First-principles data

Within DFT (PBEsol), Fe2Ge (space group I4/mmm) is found to have a longitudinal sound speed in the polycrystalline material of 5.041 km/s, an aggregate shear-wave velocity VS of 2.394 km/s and an elastic Debye temperature θD of 350.5 K. Ga3AlN3P (space group Pm) was studied in SevenNet-l3i5 (machine-learned potential), where its longitudinal sound speed in the polycrystalline material equals 6.356 km/s, its aggregate shear-wave velocity VS equals 3.426 km/s and its elastic Debye temperature θD equals 480.4 K. Within PET-OMat-S (machine-learned potential), MgRhSb (space group F-43m) is found to have a longitudinal sound speed in the polycrystalline material of 4.463 km/s, an aggregate shear-wave velocity VS of 2.199 km/s and an elastic Debye temperature θD of 269.2 K. InFeCo2 (space group Immm) was studied in DFT (r2SCAN), where its longitudinal sound speed in the polycrystalline material equals 5.368 km/s, its aggregate shear-wave velocity VS equals 2.859 km/s and its elastic Debye temperature θD equals 403.3 K. Within DFT (PBEsol), NbSnPb (space group Cc) is found to have a longitudinal sound speed in the polycrystalline material of 4.028 km/s, an aggregate shear-wave velocity VS of 2.178 km/s and an elastic Debye temperature θD of 255.3 K. BiAuRb2Cs3Sb (space group R3m) was studied in DFT (PBEsol), where its longitudinal sound speed in the polycrystalline material equals 2.087 km/s, its aggregate shear-wave velocity VS equals 1.104 km/s and its elastic Debye temperature θD equals 105.2 K. Au (space group Fm-3m) was studied in EAM (force field), where its longitudinal sound speed in the polycrystalline material equals 3.196 km/s, its aggregate shear-wave velocity VS equals 1.283 km/s and its elastic Debye temperature θD equals 165.4 K. When Au (Fm-3m) is measured, the longitudinal speed of sound is 3.24 km/s (293 K, hard-drawn), the transverse speed of sound is 1.176 km/s (298 K, quasi-isotropic) and the Debye temperature is 175 K (from electrical resistivity). Al2Ga3AsNP3 (space group C222_1) was studied in PET-OMAD-S (machine-learned potential), where its longitudinal sound speed in the polycrystalline material equals 6.063 km/s, its aggregate shear-wave velocity VS equals 3.297 km/s and its elastic Debye temperature θD equals 415.5 K. Within PET-OMat-S (machine-learned potential), Ga4Fe4Y3 (space group I-43m) is found to have a longitudinal sound speed in the polycrystalline material of 4.461 km/s, an aggregate shear-wave velocity VS of 2.375 km/s and an elastic Debye temperature θD of 300.7 K. Within PET-OMat-S (machine-learned potential), Mg2ScPd (space group F-43m) is found to have a longitudinal sound speed in the polycrystalline material of 4.612 km/s, an aggregate shear-wave velocity VS of 2.084 km/s and an elastic Debye temperature θD of 262.3 K. HgCdMg2Te2Se2 (space group P1) was studied in DFT (PBEsol), where its longitudinal sound speed in the polycrystalline material equals 3.406 km/s, its aggregate shear-wave velocity VS equals 1.602 km/s and its elastic Debye temperature θD equals 172.0 K. Hf3Ba3As2P4 (space group P-1) was studied in DFT (PBEsol), where its longitudinal sound speed in the polycrystalline material equals 4.362 km/s, its aggregate shear-wave velocity VS equals 2.494 km/s and its elastic Debye temperature θD equals 285.3 K. Within DFT (PBEsol), Cd5ZnS5Se (space group P2) is found to have a longitudinal sound speed in the polycrystalline material of 4.203 km/s, an aggregate shear-wave velocity VS of 1.961 km/s and an elastic Debye temperature θD of 227.3 K. Within hybrid DFT (HSE06), Zr4C2NO (space group Cmmm) is found to have a longitudinal sound speed in the polycrystalline material of 8.163 km/s, an aggregate shear-wave velocity VS of 4.912 km/s and an elastic Debye temperature θD of 699.2 K. Within DFT (r2SCAN), Ni5Pd2Co2 (space group C2/m) is found to have a longitudinal sound speed in the polycrystalline material of 5.659 km/s, an aggregate shear-wave velocity VS of 2.883 km/s and an elastic Debye temperature θD of 424.4 K. Within DFT (PBEsol), PtCo2Ir (space group R-3m) is found to have a longitudinal sound speed in the polycrystalline material of 5.162 km/s, an aggregate shear-wave velocity VS of 2.894 km/s and an elastic Debye temperature θD of 410.3 K. NbWMo2 (space group F-43m) was studied in MACE-MPA-0 (machine-learned potential), where its longitudinal sound speed in the polycrystalline material equals 6.203 km/s, its aggregate shear-wave velocity VS equals 3.032 km/s and its elastic Debye temperature θD equals 399.3 K. Within DFT (r2SCAN), antifluorite dimagnesium silicide is found to have a longitudinal sound speed in the polycrystalline material of 7.980 km/s, an aggregate shear-wave velocity VS of 5.071 km/s and an elastic Debye temperature θD of 600.6 K. In experiments on it, the Debye temperature is 578 K (from elastic constants, from measured elastic constants). HfTa4Ti3Si4 (space group Amm2) was studied in DFT (PBEsol), where its longitudinal sound speed in the polycrystalline material equals 5.916 km/s, its aggregate shear-wave velocity VS equals 3.534 km/s and its elastic Debye temperature θD equals 464.1 K. Within DFT (PBEsol), Al2GaAsSb2 (space group Cm) is found to have a longitudinal sound speed in the polycrystalline material of 4.730 km/s, an aggregate shear-wave velocity VS of 2.674 km/s and an elastic Debye temperature θD of 295.7 K. Within DFT (PBEsol), LaYFe2CSi2 (space group Cm) is found to have a longitudinal sound speed in the polycrystalline material of 5.824 km/s, an aggregate shear-wave velocity VS of 3.359 km/s and an elastic Debye temperature θD of 440.9 K. Within DFT (PBEsol), RbCsI2Cl12 (space group R-3m) is found to have a longitudinal sound speed in the polycrystalline material of 2.081 km/s, an aggregate shear-wave velocity VS of 1.097 km/s and an elastic Debye temperature θD of 116.3 K. Within DFT (PBEsol), GaNiAg2F8 (space group Cmmm) is found to have a longitudinal sound speed in the polycrystalline material of 4.136 km/s, an aggregate shear-wave velocity VS of 1.584 km/s and an elastic Debye temperature θD of 225.1 K. Within DFT (PBEsol), PtPdFe2Hf4Sb4 (space group I-4) is found to have a longitudinal sound speed in the polycrystalline material of 4.637 km/s, an aggregate shear-wave velocity VS of 2.511 km/s and an elastic Debye temperature θD of 310.2 K.